First-principles data

Calculations on monoclinic Ni3PtGe2Si2 (No. 6) with GGA-PBEsol yield a volume of 13.3 Å³ per atom.
Calculations on cubic In4Ni (No. 229) with TPSS yield an energy of formation of 0.03 eV per atom.
With GGA-PBEsol, we obtain for hexagonal MnSe (No. 194) (remark: not the ground state) a bulk modulus of 48 GPa.
With r²SCAN, we obtain for orthorhombic ZnSiN2 (applied [100]–[010] shear of +3.6%) a median energy of the optical transitions of 9.487 eV, an energy relative to the unstrained cell of 5.653 meV/atom and a shear stress of 4.883 GPa.
Calculations on monoclinic Al3TeSe2 (No. 12) with rev-vdW-DF2 yield a volume of 27.5 Å³ per atom.
Calculations on L12 Pd3Sn (Pm-3m) (+1.5% biaxial strain in the (111) plane) with PET-OMAD-S (machine-learned potential) yield a volume of 15.9 Å³ per atom. As measured, unstrained Pd3Sn (Pm-3m) has a volume of 15.61 Å³/atom (diffraction).
With MN12-SX, we obtain for tetragonal Li2CsI3 (No. 115) a calculated band gap of 4.62 eV.
With GGA-PBEsol, we obtain for tetragonal AgZrSi2 (No. 129) (remark: without LO-TO splitting) a top optical phonon of 322 cm⁻¹.
Calculations on monoclinic LaCa2SbO6 (No. 14) with HSE yield a calculated smallest direct gap of 5.733 eV.
With HSE, we obtain for trigonal RhSrNaF6 (No. 149) (+2.4% (0001) biaxial strain) a strain normal to the (0001) plane of -3.254 %.
Calculations on rhombohedral NiBaF6 (No. 166) with SevenNet-l3i5 (machine-learned potential) yield a volume of 14.1 Å³ per atom.
With GLLB-SC, we obtain for tetragonal Ca2GeO4 (No. 139) (at a pressure of 16 GPa) a hole mass (harmonic mean over directions) of 1.601 m_e.